Y$_3$Pt$_2$Ni (space group P4/mmm)
functional: PBEsol
volume: 20 Å³/atom

Al3PAs2 (space group I-4m2)
functional: PBEsol
volume: 22 Å³/atom

W$_5$Ta$_3$Mo (space group Imm2)
functional: PBEsol
volume: 16 Å³/atom

titanium digermanide (space group P2$_1$/m)
functional: PET-OMat-S (machine-learned potential)
volume: 16 Å³/atom
lab value: TiGe2 (Fddd): volume 15.97 Å³/atom (diffraction)

Pd$_8$As$_2$P (space group C2/m)
functional: PBEsol
volume: 15 Å³/atom

Sn2GeSe4 (space group C2/m)
functional: PET-OMAD-S (machine-learned potential)
volume: 25 Å³/atom

V2CoRu (space group P4/mmm)
functional: r²SCAN
volume: 13 Å³/atom

MnCo2 (space group Cmcm)
functional: MACE-MPA-0 (machine-learned potential)
volume: 11 Å³/atom

NbIr$_2$Cu (space group I4/mmm)
functional: PBEsol
volume: 14 Å³/atom

Sc$_2$PdAg (space group P4/mmm)
functional: PBEsol
volume: 18 Å³/atom

ZrTa2MoGe2 (space group Fmm2)
functional: r²SCAN
volume: 17 Å³/atom

Cu$_6$Ag$_4$ZnCd (space group Amm2)
functional: r²SCAN
volume: 14 Å³/atom

Cu$_4$P$_4$As$_7$N (space group P1)
functional: r²SCAN
volume: 18 Å³/atom

potassium oxide (space group P$\bar{3}$m1)
functional: SevenNet-0+D3(BJ) (machine-learned potential)
remark: doubtful: it relaxed to a cell whose proportions differ from the given one's by over 8%
volume: 31 Å³/atom
lab value: K2O (Fm-3m): volume 22.22 Å³/atom (diffraction)

Nb$_2$Co$_3$Cu (space group Ama2)
functional: r²SCAN
volume: 13 Å³/atom

CdSbSe$_2$I (space group C2/m)
functional: r²SCAN
volume: 30 Å³/atom

Ti$_3$Pd$_3$GeSi$_2$ (space group Imm2)
functional: SevenNet-l3i5 (machine-learned potential)
volume: 17 Å³/atom

ZrIrP (space group Pnma)
functional: r²SCAN
volume: 15 Å³/atom

MgZrNi$_2$ (space group Amm2)
functional: SevenNet-0 (machine-learned potential)
volume: 16 Å³/atom

NbAu$_4$ (space group I4/m)
functional: SevenNet-l3i5 (machine-learned potential)
volume: 18 Å³/atom

SrPtZn (space group Pnma)
functional: AM05
volume: 21 Å³/atom

Ba$_2$Ti$_3$Se$_8$ (space group C2/m)
functional: r²SCAN
volume: 29 Å³/atom

Nb$_4$RuIrCo$_6$ (space group P2/m)
functional: SevenNet-l3i5 (machine-learned potential)
volume: 14 Å³/atom

Mn$_4$Rh$_8$Al$_3$Si (space group Pm$\bar{3}$m)
functional: SevenNet-0 (machine-learned potential)
volume: 14 Å³/atom

pyrite-type GeN$_2$ (space group Pa$\bar{3}$)
functional: PBEsol
volume: 9 Å³/atom

Zn$_2$ZrTi$_2$SnO$_{10}$ (space group Cm)
functional: rigid-ion Morse (force field)
volume: 12 Å³/atom

Ta3VMn4Co8 (space group Pm-3m)
functional: r²SCAN
volume: 13 Å³/atom

Fe$_4$AsPO$_{11}$ (space group P1)
functional: PBEsol
remark: not the ground state
volume: 11 Å³/atom

Ti6TeSe5 (space group Cmm2)
functional: rev-vdW-DF2
remark: doubtful: it relaxed to a cell whose proportions differ from the given one's by over 8%
volume: 19 Å³/atom

Pb$_2$GeTe$_3$ (space group C2/m)
functional: OFR2
volume: 31 Å³/atom

InGaTe$_3$ (space group Cc)
functional: r²SCAN
volume: 35 Å³/atom

Ra2SrCd6As6 (space group P-31m)
functional: PET-MAD-S 1.6 (machine-learned potential)
volume: 28 Å³/atom